compound; symmetry; case; functional; V/N [Å3/atom]; lab value
Mg4IrPtAl2; P-6m2; biaxially strained by -1% in the (0001) plane; SCAN+rVV10; 16.9; -
HfPd2Co; P4/mmm; -; MS2; 14.6; -
WZnAl2; I-4m2; -; PET-OMAD-S (machine-learned potential); 14.4; -
wurtzite AlSb; -; -; revTPSS; 29.5; AlSb (F-43m): volume = 28.86 Å³/atom (diffraction)
Sc2GaSb; Cmcm; -2.4% [001] uniaxial strain; DFT (r2SCAN); 22.6; -
InAl4BN6; Cm; -; DFT (r2SCAN); 10.5; -
Pb3CdSe4; P4/mmm; biaxially strained by -2% in the (100) plane; MACE-MPA-0 (machine-learned potential); 28.0; -
NiCr2SnO6; R3; biaxially strained by -1.5% in the (11-20) plane; SevenNet-l3i5 (machine-learned potential); 10.7; -
Zr2WCr2Mo; C2/m; -; DFT (r2SCAN); 16.7; -
cubic antiperovskite Sr3SnO; -; biaxially strained by -3% in the (001) plane; DFT-LDA; 24.2; -
RbSrRhF6; F-43m; -; WC; 14.5; -
CN6O; Pnma; at 1 GPa; r²SCAN+D3(BJ); 12.0; CN6O (Pnma) at ambient pressure: volume = 13.58 Å³/atom (150 K, diffraction)
RbLiMoO4; P6_3; -; PET-OMat-S (machine-learned potential); 18.8; -
delafossite CuGaO2; -; +0.75% [11-20] uniaxial strain; PET-OMat-S (machine-learned potential); 11.4; unstrained CuGaO2 (R-3m): volume = 11.32 Å³/atom (diffraction)
Sc3Pd2Ag; P4/mmm; -; r²SCAN+rVV10; 18.4; -
Ba2In5Al3; P-4m2; biaxially strained by +1.5% in the (001) plane; DFT (r2SCAN); 28.0; -